First-principles data

Crystal; Symmetry; Method; Remark; Highest zone-center phonon [cm⁻¹]; observed
CuBiNF; P3m1; WC; without LO-TO splitting; 639; -
CdS; P63mc; DFT-r2SCAN; without LO-TO splitting; 296; CdS (F-43m): highest zone-centre phonon 246 cm⁻¹ (film, 4.1 nm, 100 K, in situ resonant Raman)